Calculated properties

Within MACE-MPA-0 (machine-learned potential), NiCoFeMn (P2/m, No. 10) is found to have a minimum optical phonon frequency ω_min at the Γ point (imaginary modes negative) of 112.1 cm^-1.
Within r2SCAN+rVV10, alpha-molybdenum ditelluride (pressure: 1 GPa) is found to have a minimum optical phonon frequency ω_min at the Γ point (imaginary modes negative) of 27.24 cm^-1.
Within MACE-MPA-0 (machine-learned potential), B2 nickel monoaluminide (Pm-3m, No. 221) (-0.5% isotropic strain within the (001) plane) is found to have a minimum optical phonon frequency ω_min at the Γ point (imaginary modes negative) of 276.6 cm^-1.
Within PET-OMAD-S+D3(BJ) (machine-learned potential), LiAsI4 (C2/m, No. 12) is found to have a minimum optical phonon frequency ω_min at the Γ point (imaginary modes negative) of 48.39 cm^-1.
1T-hafnium diselenide (+1.6% isotropic strain within the (0001) plane) was studied in PBE+D3(BJ), where its minimum optical phonon frequency ω_min at the Γ point (imaginary modes negative) equals 94.72 cm^-1.
Within PET-OMAD-S+D3(BJ) (machine-learned potential), ZrAgKS3 (Cmcm, No. 63) is found to have a minimum optical phonon frequency ω_min at the Γ point (imaginary modes negative) of 54.19 cm^-1.
Al3Ga3As5Sb (P3m1, No. 156) (+2% isotropic strain within the (0001) plane) was studied in DFT-r2SCAN, where its minimum optical phonon frequency ω_min at the Γ point (imaginary modes negative) equals 39.47 cm^-1.
Within SevenNet-0 (machine-learned potential), ordered RuGe0.25Si0.75 (R3, No. 146) is found to have a minimum optical phonon frequency ω_min at the Γ point (imaginary modes negative) of 77.29 cm^-1.
Within PET-OMat-S (machine-learned potential), CoPt3Ge2Si2 (Pm, No. 6) is found to have a minimum optical phonon frequency ω_min at the Γ point (imaginary modes negative) of 55.01 cm^-1.
Within Buckingham (force field), rutile titania (P4_2/mnm, No. 136) (-0.5% isotropic strain within the (001) plane) is found to have a minimum optical phonon frequency ω_min at the Γ point (imaginary modes negative) of 135.7 cm^-1.
ordered Ge0.25Si0.75 (Fmm2, No. 42) (-0.5% uniaxial strain parallel to [001]) was studied in DFT-PBEsol, where its minimum optical phonon frequency ω_min at the Γ point (imaginary modes negative) equals 112.8 cm^-1.
ordered AlP0.75As0.25 (Cm, No. 8) was studied in MACE-MPA-0 (machine-learned potential), where its minimum optical phonon frequency ω_min at the Γ point (imaginary modes negative) equals 96.96 cm^-1.
tetragonal strontium stannate was studied in DFT-PBE, where its minimum optical phonon frequency ω_min at the Γ point (imaginary modes negative) equals -89.92 cm^-1.
KLaSn2O6 (Pmm2) was studied in MACE-MPA-0 (machine-learned potential), where its minimum optical phonon frequency ω_min at the Γ point (imaginary modes negative) equals 48.62 cm^-1.
Within MACE-MPA-0 (machine-learned potential), CSi3O8 (Fmm2, No. 42) is found to have a minimum optical phonon frequency ω_min at the Γ point (imaginary modes negative) of -162.1 cm^-1.
Within PET-OMat-S (machine-learned potential), AgNiMnGe (F-43m, No. 216) is found to have a minimum optical phonon frequency ω_min at the Γ point (imaginary modes negative) of 103.3 cm^-1.
Within r2SCAN+D3(BJ), rorisite (CaFCl) (P4/nmm, No. 129) is found to have a minimum optical phonon frequency ω_min at the Γ point (imaginary modes negative) of 151.0 cm^-1, a direction-averaged optical dielectric constant of 2.915, a static refractive index n(0) averaged over directions of 1.707 and an extraordinary minus ordinary refractive index of -0.029. In experiments on CaFCl (P4/nmm), the refractive index is 1.668 (at 589 nm, in the basal plane).
Within DFT-PBE, TiSe2O6 (P21/c) (+1.5% biaxial strain in the (100) plane) is found to have a minimum optical phonon frequency ω_min at the Γ point (imaginary modes negative) of 24.20 cm^-1.
Within PET-MAD-S 1.6 (machine-learned potential), MoW2C2Si (Amm2, No. 38) is found to have a minimum optical phonon frequency ω_min at the Γ point (imaginary modes negative) of 91.25 cm^-1.
Within DFT-PBE, beta1-ZnNi (-1.6% isotropic strain within the (001) plane) is found to have a minimum optical phonon frequency ω_min at the Γ point (imaginary modes negative) of 204.3 cm^-1.
Within DFT-PBE, a sheet of WPCl (+2% biaxial strain in its plane) is found to have a minimum optical phonon frequency ω_min at the Γ point (imaginary modes negative) of 190.3 cm^-1.
Within DFT-PBE, sodium ferrate (Cmcm, No. 63) (-2.4% (001) biaxial strain, out-of-plane dimension fixed) is found to have a minimum optical phonon frequency ω_min at the Γ point (imaginary modes negative) of -48.21 cm^-1.
Ge4SeTe3 (C2/m) was studied in PET-MAD-S 1.6 (machine-learned potential), where its minimum optical phonon frequency ω_min at the Γ point (imaginary modes negative) equals -111.1 cm^-1.
Zr2VRu3Si3 (Amm2) was studied in SevenNet-0 (machine-learned potential), where its minimum optical phonon frequency ω_min at the Γ point (imaginary modes negative) equals 97.44 cm^-1.